Simulation summary

We ran GGA-PBE on ordered HgS₀.₅Se₀.₅ (P4̄m2) (remark: doubtful) and found that its formation energy is -0.2 eV/atom.

When ordered Mo₀.₅W₀.₅O₃ (P4mm) (1 + 1 superlattice) is calculated with GGA-PBE, the calculated band gap is 0.2 eV.

When a sheet of WSeTe is calculated with HSE06@PBE, the calculated band gap is 1.9 eV.

We ran DFT-LDA on a 2D form of PtO₂ (two layers, turned 180°, O over O) and found that its binding energy of the two layers is 0.052 J/m².

We ran GGA-PBE on ordered AlSb₀.₅As₀.₅ (P4̄m2) (1 + 1 superlattice) (remark: doubtful) and found that its mean electronic relative permittivity is 11.35 and its long-wavelength refractive index (mean over directions) is 3.369.

We ran GGA-PBEsol on HfGeO₄ (Cmmm) and found that its volume is 11 Å³/atom. Measurements on HfGeO4 (I41/a) find a volume of 10.34 Å³/atom (diffraction).

When a 2D form of InS is calculated with PBE+D3(BJ), the formation energy is -0.5 eV/atom.

We ran GGA-PBEsol on ordered Hg₀.₅Zn₀.₅Se₀.₅Te₀.₅ (Pmm2) and found that its formation energy is -0.3 eV/atom.

We ran DFT-LDA on MoWGe2Si2 (P4mm) (1 + 1 superlattice) and found that its density of states within about 0.4 eV of the Fermi level is 0.212 states/eV per atom.

When MgVAsP (P6̄m2) (2 + 2 superlattice) is calculated with GGA-PBE, the net magnetic moment is 0.2 μB/atom.

We ran rev-vdW-DF2 on a 2D form of SnSb₂Te₄ and found that its lattice constant a is 4.335 Å, its mean distance to the nearest neighbour is 3.073 Å and its height between the outermost atoms is 11.17 Å.

We ran PET-OMat-S (machine-learned potential) on AgAuNi₂Pd₂Sn₂ (P3m1) (1 + 1 superlattice) and found that its formation energy is 0.0 eV/atom.